Computed values

PET-OMAD-S (machine-learned potential) predicts that TaW3 (Immm) (+3% (100) biaxial strain) has a volume of 16.7 Å³ per atom.

HSE06 gives V2GaO6 (C2/m) a largest spin moment on one atom of 0.565 μB.

r²SCAN gives FrNbRb2Te4 (I-42m) an energy of formation of -0.98 eV per atom.

LDA predicts that C9H8BrNTe (P-1) has a computed smallest direct gap of 0.993 eV.

r²SCAN predicts that Co6MnV (P-6m2) has a density of states within about 0.2 eV of the Fermi level of 1.202 states/eV per atom, a shear modulus (Hill average) of 151.3 GPa, a Young's modulus (Hill average) of 386.3 GPa, an elastic constant C11 of 509.6 GPa, an elastic constant C12 of 188.1 GPa and an elastic constant C13 of 157.9 GPa.

RS-DDH gives ordered CsAl0.5Ga0.5C2O6 (P-1) (+2% strain along [100], no Poisson relaxation) an onset of strong absorption (10 per μm) of 8.892 eV, a reflectance at 589 nm of 4.589 %, a refractive index at 589 nm of 1.545, an extinction coefficient at 589 nm of 0.000, a refractive index at 193 nm of 1.650 and an extinction coefficient at 193 nm of 0.000.

PBEsol predicts that Ag2CuFeO8P2 (P-4) (under uniaxial strain of -1.5% in the [001] direction) has a largest spin moment on one atom of 3.527 μB, an energy relative to the unstrained cell of 0.103 meV/atom and a uniaxial stress, positive in tension of -0.181 GPa.

HSE06 gives Y3CoO (P4/mbm) a computed band gap of 0.00 eV.

PBE0 gives Pb2SnTi3O9 (P4/mmm) a computed smallest direct gap of 3.076 eV.

PBEsol+DMFT predicts that CoHf2Si4Ta (Pmm2) has a largest lasting moment of a d shell in the paramagnet of 0.077 μB, a largest instantaneous moment of a d shell of 1.331 μB and a mass enhancement of the quasiparticles of 1.055.

PBEsol gives PY (Fm-3m) a volume of 22.0 Å³ per atom. In experiments on it, the volume is 22.69 Å³/atom (diffraction).

MACE-MPA-0 (machine-learned potential) gives Cd6S2Se3Te (Cm) a volume of 30.0 Å³ per atom.

HSE06 gives Ge2HfMo2Ta (P4mm) a lowest optical phonon at the zone centre (negative if imaginary) of 80.23 cm⁻¹.

HSE06 gives Mg2O6PY (R3) a mean electron mass of 1.18 electron masses.

HSE12s predicts that ordered Sn0.5Si0.5O2 (P4122) (remark: doubtful: it includes the strain energy of another functional's geometry) has an energy relative to the F-43m order of 34.46 meV/atom.

PBEsol+D3(BJ) gives PSeO (I4/mmm) an energy of formation of -0.28 eV per atom.